compound; space group; theory; remark; bulk modulus [GPa]; observed
ScGaO3; R32; GGA-PBEsol; -; 202; -
In7GaTeSe7; P3m1; PET-MAD-S 1.6+D3(BJ) (machine-learned potential); -; 29; -
zinc-blende boron monophosphide; -; GFN1-xTB (tight binding); -; 163; bulk modulus 175 GPa (polycrystal, 298 K)
Ge6S5Se; P-3m1; PET-OMAD-S (machine-learned potential); -; 70; -
Hf3S4Se2; P3m1; PET-MAD-S 1.6+D3(BJ) (machine-learned potential); -; 32; -
ordered Zn2Ge0.5Si0.5O4; P3m1; GGA-PBEsol; -; 134; -
NaCsGeCl6; F-43m; GGA-PBEsol; -; 16; -
zinc-blende Si0.5Ge0.5; F-43m; optB88-vdW; -; 71; -
cubic perovskite SrNbO3; Pm-3m; GGA-PBEsol; -; 189; -
YScN2; P4/mmm; r²SCAN; -; 186; -
Heusler TiCo2Sn; Fm-3m; optB88-vdW; -; 177; -
Li2VNbO6; R-3; MACE-MPA-0+D3(BJ) (machine-learned potential); -; 146; -
magnesium monoxide; Fm-3m; GGA-PBEsol; -; 161; bulk modulus 159.9 GPa (periclase, single crystal, 298 K, isothermal, ultrasonic interferometry)
ordered Ba0.5Ca0.5TiO3; I-42m; rigid-ion Morse (force field); doubtful; 168; -
K3IBr2; P-3m1; MACE-MPA-0 (machine-learned potential); -; 12; -
AuInFe4Se8; F-43m; MACE-MPA-0 (machine-learned potential); -; 40; -
β-copper tetraiodomercurate; -; DFT-LDA; -; 36; -
ordered Hf0.5Zr0.5O2; Cmmm; GGA-PBEsol; -; 216; -
HfSSe; P-3m1; PET-OMat-S+D3(BJ) (machine-learned potential); -; 41; -
Y2Ga3Al2N7; R3m; PET-OMAD-S+D3(BJ) (machine-learned potential); -; 210; -
Ga6P2AsSb3; P3m1; GGA-PBEsol; -; 62; -
Ba2VSbO6; P4/mmm; MACE-MPA-0 (machine-learned potential); -; 129; -
zirconium disulphide; P6_3mc; optB88-vdW; -; 41; ZrS2 (P-3m1): bulk modulus 32.7 GPa (powder, synchrotron XRD without pressure medium)
MnFePtNi; P4mm; MACE-MPA-0 (machine-learned potential); -; 178; -
HfGeSi2O8; Immm; MACE-MPA-0 (machine-learned potential); -; 237; -
half-Heusler YNiBi; -; MACE-MPA-0 (machine-learned potential); -; 98; -
RbLaSi4; Pmmm; PET-OMat-S (machine-learned potential); -; 32; -
Ni2PI; P-6m2; PET-OMat-S (machine-learned potential); -; 89; -
ordered ZrSb1.25P0.75; Pm; PET-OMat-S (machine-learned potential); -; 76; -
ordered Ti0.5Hf0.5C; P3m1; SevenNet-l3i5 (machine-learned potential); -; 184; -
α-Ti; P63/mmc; GGA-PBE; -; 111; bulk modulus 114 GPa (hcp alpha phase, compression experiment)
Pb2SnTiO6; P4mm; SevenNet-l3i5+D3(BJ) (machine-learned potential); -; 115; -